First-principles data

[DD-RSH-CAM] bulk Janus 2H-molybdenum sulfide selenide, H interstitial defect (H_i): (+/0) defect level above the top of the valence band = 0.89 eV, (+/0) defect level below the bottom of the conduction band = 0.44 eV
[r2SCAN] Sn3Zr5O in P63/mcm, #193, neutral O vacancy defect (VO), at the O-rich extreme: E_form = 5.0 eV
[r²SCAN+rVV10 with HSE06 band edges] chalcopyrite zinc tin antimonide, Zn antisite on the Sn site (ZnSn) (remark: further charges may be stable): (0/−) defect level above the top of the valence band = 0.02 eV, (0/−) defect level below the bottom of the conduction band = 0.56 eV, (−/2−) defect level above the top of the valence band = 0.07 eV, (−/2−) defect level below the bottom of the conduction band = 0.51 eV
[r2SCAN] SnZr3O8(100) surface in P-43m, #215, terminated by 2 O over ZrSn, from the bulk band edges: electron affinity = 3.2 eV
[r²SCAN+rVV10 with HSE06 band edges] chalcopyrite silver aluminum telluride, Si-on-Al substitution (SiAl), growth conditions giving the lowest defect formation energy (remark: further charges may be stable): defect formation enthalpy with the Fermi energy at midgap = 0.87 eV
[r2SCAN] pyrochlore bismuth platinate, hole trapped by its own lattice distortion (remark: no self-trapped carrier was found): self-trapping energy = 0.00 eV
[HSE06] C2H10Ga2Ge4N2O12(-111) surface in P-1, #2, terminated by Ga over O, from the bulk band edges: electron affinity = 3.2 eV
[PBE0] HZO in Pc, #7, Ti–La defect pair (TiHf–LaZr), ordered alloy phase: (0/−) defect level above the top of the valence band = 1.24 eV, (−/2−) defect level above the top of the valence band = 4.28 eV, (2−/3−) defect level above the top of the valence band = 5.70 eV
[r2SCAN] pseudowollastonite-type strontium germanate(11-1) surface in C2/c, #15, terminated by O over GeO, O and 2 Sr: offset of occupied surface levels above the VB edge = 0.74 eV, isotropic surface stress f (tensile positive) = -0.1 N/m
[HSE06] CuAuAl2Te4 in I-4, (102) surface, ending in Te over CuAuAl2Te3, from the bulk band edges: ionization potential = 5.4 eV
[r²SCAN with HSE06 band edges] Li2GeO3 in Cmc21, interstitial O: (−/2−) defect level above the top of the valence band = 3.57 eV, (−/2−) defect level below the bottom of the conduction band = 2.10 eV
[r2SCAN] CdNi4Yb(100) surface in F-43m, #216, terminated by half a layer of Cd over 2 Ni: sphere-integrated magnetic moment of the topmost ytterbium atoms = 0.40 Bohr magnetons
[HSE06] Zn3MgS4 in I-42m, #121, S antisite on the Zn site (SZn), Wyckoff position 4d (0, 0.5, 0.25) (remark: further charges may be stable): (2+/+) defect level above the top of the valence band = 0.38 eV, (2+/+) defect level below the bottom of the conduction band = 3.23 eV, (+/0) defect level above the top of the valence band = 0.67 eV, (+/0) defect level below the bottom of the conduction band = 2.95 eV, (0/−) defect level above the top of the valence band = 1.99 eV, (0/−) defect level below the bottom of the conduction band = 1.62 eV
[r2SCAN] SiGe in F-43m, Cr migration by the interstitial mechanism, ordered zinc-blende, charge +1, unpaired electrons: 5: three-dimensional migration energy = 0.62 eV
[r2SCAN] Nd2Zn6Ge3 in P-62m, (10-10) surface, ending in Ge over Nd: work function φ = 3.5 eV
[r²SCAN+U] hexavanadium tridecaoxide in Fmmm, #69: ΔHf = -2.4 eV per atom [experimental value: V6O13 (C2/m): formation enthalpy -1062 kcal/mol (298 K)]
[r²SCAN+rVV10 with HSE06 band edges] ZnMgSe2 in Cm, #8, interstitial Mg (Mg_i), growth conditions giving the lowest defect formation energy (remark: further charges may be stable): defect formation enthalpy with the Fermi energy at midgap = 1.47 eV
[r2SCAN] AlZnPt2Sr in I-4m2, #119, neutral Al vacancy defect (VAl), at the Al-rich extreme: E_form = 2.2 eV
[r²SCAN+rVV10 with HSE06 band edges] Cu2CdSnTeSe3 in Cm, Mg on Cu's site, in the growth that favours it most: energy of formation for net charge +1 with the electron chemical potential at the VBM = 0.17 eV, energy of formation for net charge 0 with the electron chemical potential at the VBM = 0.76 eV
[r²SCAN+U] CaMn2O4 in Pbcm, (010) surface, ending in half a plane of O over O: surface energy σ = 1.9 J/m²
[r2SCAN] LaPt2Sn2 in P21/m, (001) surface, ending in Pt over 2 Sn and, on the other side, ending in La over Sn: averaged surface energy E_surf = 1.25 J/m², average isotropic surface stress (positive = tensile) = -0.4 N/m
[r2SCAN] LiYSiO4 in P21/c, (12-1) surface, ending in O over O and 2 O: offset of occupied surface levels above the VB edge = 0.54 eV, onset of empty surface states below the bulk CB edge = 0.47 eV, isotropic surface stress f (tensile positive) = 1.0 N/m
[r²SCAN+rVV10] InBiBa2S5 in Cmc21, #36: mean atomic volume = 27 Å^3/atom [experimental value: volume 27.36 Å³/atom (293 K, diffraction)]
[r2SCAN] Ni2GaO4 in Fd-3m, (111) surface, ending in Ni over Ga: work function φ = 2.8 eV